- Fe3OF7 [P2/m, monoclinic]: r2SCAN+U computed minimum direct band gap 3.03 eV
- Lu2CaSrO5 [Cmcm, orthorhombic]: r2SCAN computed minimum direct band gap 3.94 eV
- CdMn2UO6 [R3]: r2SCAN+U computed minimum direct band gap 1.25 eV
- Lu2MnO3CN2 [P-6m2, hexagonal]: HSE06 computed minimum direct band gap 2.70 eV
- LiKCsSb [P-3m1, trigonal]: HSEsol computed minimum direct band gap 1.14 eV, computed band gap in the presence of spin-orbit coupling 0.96 eV, density 3.32 g cm⁻³, energy above the convex hull of competing phases 57 meV atom⁻¹
- BeLi2GeO4 [I-4, tetragonal]: HSE06 computed minimum direct band gap 6.56 eV
- TiZrO4 [P2/c, monoclinic]: HSE06 computed minimum direct band gap 5.09 eV, computed band gap in the presence of spin-orbit coupling 4.74 eV [observed: TiZrO4 (alloy, Pbcn): band gap = 3.65 eV (diffuse reflectance at room temperature)]
- LiK3SiO4 [P21/c, monoclinic]: HSE06 computed minimum direct band gap 5.53 eV
- MnNi3O6 [R3, rhombohedral]: r2SCAN+U computed minimum direct band gap 1.12 eV
- SnYbPb3SrTe6 [P3m1, trigonal]: HSE06 computed minimum direct band gap 1.21 eV
- MgCu2SiTe4 [Pc, monoclinic]: r2SCAN+rVV10 computed minimum direct band gap 1.01 eV
- ScHSe [P-6m2]: HSE06 computed minimum direct band gap 1.47 eV
- ScGeBO5 [C2/c, monoclinic]: r2SCAN+rVV10 computed minimum direct band gap 4.81 eV
- GaLaTeO6 [Pna21, orthorhombic]: r2SCAN computed minimum direct band gap 3.05 eV
- Cd4Hg3Te6I2 [Cm, monoclinic]: r2SCAN+rVV10 computed minimum direct band gap 0.87 eV
- perovskite InLaO3: HSE06 computed minimum direct band gap 4.31 eV
- MgGeO3 [C2/m, monoclinic]: r2SCAN computed minimum direct band gap 4.21 eV [observed: MgGeO3 (Pbca): optical gap = 5.68 eV (polycrystal, 295 K, diffuse reflectance)]
- Mn3CoLiO8 [P213, cubic]: r2SCAN+U computed minimum direct band gap 2.29 eV
- TiW2O7 [P-1]: HSE06+D3 computed minimum direct band gap 0.44 eV, density 8.05 g cm⁻³
- MoFe12Bi11CsO38 [Imm2, orthorhombic]: HSE06 computed minimum direct band gap 2.53 eV
- CoSr5P4 [Cmmm, orthorhombic]: r2SCAN computed minimum direct band gap 0.36 eV
- SiC2F8 [C2, monoclinic]: HSE06 computed minimum direct band gap 8.34 eV
- TcTe2O6 [Pmmn]: HSE06 computed minimum direct band gap 2.51 eV
- Mg2La2Te5 [P-4m2, tetragonal]: r2SCAN+rVV10 computed minimum direct band gap 0.91 eV
- Ce2BaO2N2 [R-3m, rhombohedral]: HSE06 computed minimum direct band gap 2.06 eV
- NaMoO2 [R-3m]: r2SCAN+U computed minimum direct band gap 3.65 eV
- CaBa3GeN4 [Cc, monoclinic]: r2SCAN computed minimum direct band gap 1.56 eV
- VHfAlO6 [P21/c, monoclinic]: r2SCAN computed minimum direct band gap 2.73 eV
- Be2IrO4 [I-42d]: HSE06 computed minimum direct band gap 2.35 eV
- VMg4O5 [I4/m, tetragonal]: HSE06 computed minimum direct band gap 3.25 eV
- Li5GaS4 [P3121]: r2SCANh computed minimum direct band gap 3.54 eV, computed band gap in the presence of spin-orbit coupling 3.54 eV, density 2.30 g cm⁻³, energy above the convex hull of competing phases 21 meV atom⁻¹
- (CH3F)2(Cl2) [P21/c, monoclinic]: HSE06 computed minimum direct band gap 4.58 eV